DFT results

formula, symmetry, case, functional, remark, result, expt.
monoclinic Al5 Rh2 Ti1, Cm, "under uniaxial strain of +1.6% in the [001] direction, other dimensions fixed", HSE06, -, calculated band-gap energy 0.00 eV, -
monoclinic In1 N4 Sc2 Y1, Cm, -, optB88-vdW, -, electron effective mass 0.42 m₀, -
TaNb2Mn3, I4/mmm, I4/mmm order with 67% unlike pairs, PBEsol, -, enthalpy of formation -0.20 eV per atom, -
orthorhombic Co2 Fe1 Ti2, Immm, -, PBEsol, -, ρ 7.025 g/cc; average nearest-neighbour interatomic distance 2.316 angstrom; lattice constant a 3.873 angstrom; cell length b 4.683 angstrom; c lattice constant 7.023 angstrom; Ti-site bond length averaged over the 15 nearest neighbours 2.793 angstrom, -
monoclinic Ca1 Pb2 Se4 Sr1, P2/m, -, r2SCAN, -, atomic volume 29.3 Å3/atom, -
monoclinic Ge2 Hf1 O8 Si1, C2/m, -, MACE-MPA-0 (machine-learned potential), -, atomic volume 9.9 Å3/atom, -
Be3N2, P63/mmc, "+3% biaxial strain in the (0001) plane, other dimensions held", DD-r2SCANH, -, calculated lowest direct bandgap 6.742 eV, "Be3N2 (Ia-3): band gap = 3.8 eV (film, ellipsometry)"
hexagonal Ag1 Al3 Cu1 Hg1 Y3, P-6, -, PET-MAD-S 1.6 (machine-learned potential), -, Voigt–Reuss–Hill shear modulus 40.41 GPa; Hill Young's modulus E_H 102.6 GPa; elastic modulus C11 115.6 GPa; elastic modulus C12 39.69 GPa; elastic modulus C13 62.20 GPa; elastic modulus C33 110.9 GPa, -
monoclinic C₁₄H₁₀, P2₁, external pressure of 1.5 GPa, r2SCAN+D3(BJ), without LO-TO splitting, highest-frequency Γ mode without LO–TO splitting 3233 cm^-1, "C14H10 (P21) at ambient pressure: highest zone-centre phonon = 3088 cm⁻¹ (295 K, Raman scattering)"
tetragonal Ba2 Bi1 N6 Sc1, P4/mmm, +1.6% uniaxial deformation along [110], PBEsol, -, atomic volume 15.8 Å3/atom, -
trigonal B2 In4 P5 Sb1, P3m1, -, M06-SX, doubtful, D(E) averaged from about 0.4 eV below to about 0.4 eV above E_F 0.083 states/eV per atom, -
rhombohedral Ni1 Te2, R-3m, -, HSE06, doubtful: it includes the strain energy of another functional's geometry, enthalpy of formation -0.25 eV per atom, Ni1 Te2 (P-3m1): formation enthalpy = -21 kcal/mol (298 K)